Calculations on TlGaS2 [P-6m2, no. 187] with r2SCAN+D3(BJ) yield a density of 5.749 g/cm³, a mean distance to the nearest neighbour of 2.467 Å, a lattice constant a of 3.757 Å, a lattice constant c of 15.98 Å and a mean distance from the Tl site to its 4 nearest neighbours of 2.618 Å. In the lab, TlGaS2 (C2/c) shows a density of 5.72 g/cm³ (single crystal, 293 K).
Calculations on Bi2S2Te [I41md, no. 109] with DFT-PBE yield a density of 5.567 g/cm³, a mean distance to the nearest neighbour of 2.689 Å, a lattice constant a of 7.091 Å, a lattice constant c of 14.47 Å and a mean distance from the Bi site to its 4 nearest neighbours of 2.850 Å.
Calculations on HfNb3S8 [C2/m, no. 12] with PBE+D3(BJ) yield a density of 5.209 g/cm³ and a mean distance to the nearest neighbour of 2.477 Å.
With DFT-PBE, we obtain for TiCo2NiSi2 [Pmn21, no. 31] a density of 6.386 g/cm³, a mean distance to the nearest neighbour of 2.337 Å, a lattice constant a of 3.643 Å, a lattice constant b of 5.851 Å, a lattice constant c of 6.847 Å and a mean distance from the Ti site to its 12 nearest neighbours of 2.687 Å.
Calculations on MnNbCl6 [P-31m, no. 162] with rev-vdW-DF2 yield a density of 3.070 g/cm³, a mean distance to the nearest neighbour of 2.426 Å, a lattice constant a of 6.189 Å, a lattice constant c of 5.880 Å and a mean distance from the Cl site to its 2 nearest neighbours of 2.455 Å.
With DFT-PBE, we obtain for AsGaAlP3 [Imm2, no. 44] a density of 3.281 g/cm³, a mean distance to the nearest neighbour of 2.413 Å, a lattice constant a of 3.960 Å, a lattice constant b of 3.982 Å, a lattice constant c of 16.98 Å and a mean distance from the As site to its 4 nearest neighbours of 2.527 Å.
Calculations on Ge3S2Se [P-3m1, no. 164] with DFT-PBEsol yield a density of 5.039 g/cm³, a mean distance to the nearest neighbour of 2.694 Å, a lattice constant a of 3.830 Å, a lattice constant c of 9.362 Å and a mean distance from the Ge site to its 6 nearest neighbours of 2.707 Å.
With DFT-PBEsol, we obtain for Ba4HfSnZr2O12 [P4/mmm, no. 123] a density of 7.006 g/cm³, a mean distance to the nearest neighbour of 2.249 Å, a lattice constant a of 5.894 Å, a lattice constant c of 8.329 Å and a mean distance from the Zr site to its 6 nearest neighbours of 2.088 Å.
Calculations on ZnSnN2 [R3m, no. 160] with PBE+D3(BJ) yield a density of 6.413 g/cm³, a mean distance to the nearest neighbour of 2.048 Å, a lattice constant a of 3.399 Å, a lattice constant c of 16.46 Å and a mean distance from the Sn site to its first shell of neighbours of 2.026 Å.
With DFT-PBEsol, we obtain for V6CoNi [Pm-3] (+2% uniaxial strain along [001]) a density of 7.143 g/cm³, a mean distance to the nearest neighbour of 2.364 Å, a shortest distance from Ni to its first shell of neighbours of 2.564 Å, a longest distance from Ni to its first shell of neighbours of 2.611 Å and a mean transverse strain of -0.449 %.
With PBE+D3(BJ), we obtain for LiBH8O7 [P-1, no. 2] a density of 1.779 g/cm³, a mean distance to the nearest neighbour of 1.139 Å, a lattice constant a of 6.346 Å, a lattice constant b of 6.811 Å, a lattice constant c of 7.079 Å and a mean distance from the Li site to its first shell of neighbours of 2.258 Å.
With DFT-PBE, we obtain for TiVO4 [Pmn21, no. 31] a density of 3.935 g/cm³, a mean distance to the nearest neighbour of 1.875 Å, a lattice constant a of 3.841 Å, a lattice constant b of 3.709 Å, a lattice constant c of 9.642 Å and a shortest distance from V to another atom of 1.778 Å.
Calculations on LiInO2 [P63/mmc, no. 194] with DFT-PBEsol yield a density of 4.728 g/cm³, a mean distance to the nearest neighbour of 1.880 Å, a lattice constant a of 3.287 Å, a lattice constant c of 11.54 Å and a mean distance from the Li site to its 2 nearest neighbours of 1.774 Å.
Calculations on In2ClI [P4/mmm, no. 123] with DFT (r2SCAN) yield a density of 4.244 g/cm³, a mean distance to the nearest neighbour of 3.365 Å, a lattice constant a of 4.759 Å, a lattice constant c of 6.772 Å and a mean distance from the In site to its 6 nearest neighbours of 3.372 Å.
With DFT-PBEsol, we obtain for Pb4SSe3 [Imma] a density of 8.288 g/cm³, a mean distance to the nearest neighbour of 2.987 Å, a lattice constant a of 6.010 Å, a lattice constant b of 6.010 Å and a lattice constant c of 24.36 Å.
Calculations on PbZn2SeTe2 [Imm2, no. 44] with DFT (r2SCAN) yield a density of 5.843 g/cm³, a mean distance to the nearest neighbour of 2.655 Å, a lattice constant a of 4.304 Å, a lattice constant b of 4.449 Å, a lattice constant c of 19.95 Å and a mean distance from the Zn site to its 4 nearest neighbours of 2.622 Å.
With DFT (LDA), we obtain for PrFe2GaSn [I4mm, no. 107] a density of 8.200 g/cm³, a mean distance to the nearest neighbour of 2.538 Å, a lattice constant a of 3.994 Å, a lattice constant c of 11.20 Å and a mean distance from the Sn site to its 4 nearest neighbours of 2.516 Å.
Calculations on β-AgLi [Pm-3m, no. 221] with DFT-PBE yield a density of 5.949 g/cm³, a mean distance to the nearest neighbour of 2.751 Å, a lattice constant a of 3.176 Å and a mean distance from the Li site to its 8 nearest neighbours of 2.751 Å. In experiments on AgLi (Pm-3m), the density is 5.99 g/cm³ (CsCl type) and a = 3.169 Å (CsCl type).
With DFT-PBEsol, we obtain for In3ScO6 [R-3, no. 148] (ordered R-3 structure with 12% unlike-atom pairs) a density of 6.514 g/cm³, a mean distance to the nearest neighbour of 2.096 Å, a lattice constant a of 5.452 Å and a lattice constant c of 28.84 Å.
With DFT-PBEsol, we obtain for 2H-Au a density of 19.24 g/cm³, a lattice constant a of 2.859 Å and a lattice constant c of 4.802 Å. Experimentally, it has a = 2.9, c = 4.88 Å (diffraction). Experimentally, Au (fc cubic, Fm-3m) has a density of 19.3 g/cm³ (293 K).
Calculations on Zr2OsCo3 [R-3m] with DFT-PBE yield a density of 10.46 g/cm³, a mean distance to the nearest neighbour of 2.625 Å, a lattice constant a of 4.955 Å, a lattice constant c of 12.31 Å and a mean distance from the Os site to its 6 nearest neighbours of 2.501 Å.
Calculations on Ta2W2Se7Te [P1, no. 1] with r2SCAN+D3(BJ) yield a density of 8.890 g/cm³.
With DFT-PBE, we obtain for Sr2AuGaO4 [P4/mmm, no. 123] a density of 6.893 g/cm³, a mean distance to the nearest neighbour of 2.258 Å, a lattice constant a of 4.217 Å, a lattice constant c of 6.853 Å and a mean distance from the Sr site to its 8 nearest neighbours of 2.717 Å.
With DFT-PBE, we obtain for cubic Co3O4 (remark: doubtful) a density of 6.156 g/cm³, a mean distance to the nearest neighbour of 1.896 Å, a lattice constant a of 8.040 Å and a mean distance from the Co site to its first shell of neighbours of 1.919 Å. Experiment gives it a density of 6.07 g/cm³ (spinel) and a = 8.09 Å (H1_1 (spinel type), diffraction).